Computed values

- MoO3 (space group Pc), temperature: 900, bands: hse06, carriers: electrons, doping: 19: r2SCAN's bands fitted to HSE06's (with spin-orbit coupling) E_CBM − E_VBM of the bands used (HSE06+SOC) 3.27 eV
- Zn3HgTe4 (space group I-42m): r2SCAN+rVV10 calculated band gap 1.16 eV
- Cs2Hf3O8 (space group P21/m), (100) facet: r²SCAN E_surf 0.15 J/m²
- BeGa2O4 (space group I-42d), temperature: 300: Boltzmann equation in PET-MAD, on a structure that the potential relaxed and DFT didn't relative weight of the Wigner coherence term in κ_lat at 300 K (BTE with an ML interatomic potential) 1.43 %, 4ph share of the total scattering rate of heat-carrying phonons at 300 K (phonon BTE with an ML potential) 3.4 %, Λ at κ_cum/κL = 0.5 (MLP-based phonon BTE, 300 K) 84.1 nm, lattice thermal conductivity along the a axis at 300 K from the Boltzmann transport equation with a machine learning interatomic potential 23.34 W m⁻¹ K⁻¹, bb component of the lattice thermal conductivity tensor at 300 K (BTE with MLIP force constants) 23.34 W m⁻¹ K⁻¹, phonon thermal conductivity along the c axis at 300 K from the BTE with an ML potential 26.80 W m⁻¹ K⁻¹
- Cu9Sc5Se12 (space group P31m), temperature: 300: Boltzmann equation in r2SCAN+rVV10 mean relative phonon linewidth at 300 K (BTE, r2SCAN) 8.98 %
- HfSeS (space group P3m1): HSE06 with spin-orbit coupling calculated band gap 1.32 eV
- PbSeO3 (space group P21/m): HSE06, on the structure from r2SCAN+rVV10, of the electrons alone, at long wavelengths HSE06 birefringence 0.110, refractive index n (HSE06) 2.054 [measured: refractive index 2.12 (mineral optics)]
- ZrSc2N3 (space group Immm): r2SCAN+rVV10 E_f -2.22 eV atom⁻¹